DFT results

| compound | symmetry | case | functional | result | expt. |
|---|---|---|---|---|---|
| Rb2MgSnSe2S2 | P-42_1m | - | HSE06 | computed E_g (direct) 3.17 eV | - |
| UCrC2 | Pnma | - | r2SCAN | heat of formation -0.21 eV/atom | - |
| Ca2RuO4 | P21/c | neutral O vacancy | r2SCAN | total magnetic moment difference (cell with one vacancy minus perfect cell) 0.00 μ_B | - |
| Ni16AlSi7O32 | Cm | - | r2SCAN+U | compression modulus 161 GPa | - |
| Zr6GeTa2O18 | P2_1 | - | HSE06 | computed E_g (direct) 3.83 eV | - |
| Ca7Ag16CdTe16 | P2/m | - | HSEsol | heat of formation -0.75 eV/atom | - |
| GaTeCl | Pnnm | - | r2SCAN+rVV10 | mean atomic volume 28.7 Å^3/atom | volume 28.80 Å³/atom (diffraction) |
| Li2CdGeS4 | I-4 | - | r2SCAN | heat of formation -0.99 eV/atom | - |
| AlP | Pbam | - | r2SCAN | magnetization M 0.00 Bohr magnetons per atom | - |
| FeIn2 | P4/mmm | - | r2SCAN | mass per unit volume 7.61 g cm⁻³; E_coh 3.10 eV/atom; DOS at E_F 0.242 per eV per atom | - |
| InAs | Pbam | - | r2SCAN | mass per unit volume 5.40 g cm⁻³; E_hull (compound itself excluded from the hull) 42 meV/atom; E_coh 2.98 eV/atom | InAs (F-43m): cohesive energy 130 kcal/mol; InAs (cubic, F-43m): density 5.667 g/cm³ (300 K) |
| half-Heusler ZrPdGe(100) surface | F-43m | - | r2SCAN+rVV10 | surface formation energy 2.00 J m-2 | - |
| Ca2AuSb(321) surface | Fm-3m | - | r2SCAN | surface formation energy 0.64 J m-2 | - |
| LiFeSiO4 | Pnma | (121) surface | r2SCAN | surface formation energy 1.14 J m-2 | - |
| ScAs2I9 | P1 | Ge_As center | the study of a defect (r2SCAN+rVV10, against HSE06's band edges, with one trapped carrier's self-interaction removed) | defect formation enthalpy at mid-gap E_F under the growth conditions most favourable to the defect 0.00 eV | - |
| Mg3BeGa5(20-21) surface | P321 | - | r2SCAN | surface formation energy 0.96 J m-2 | - |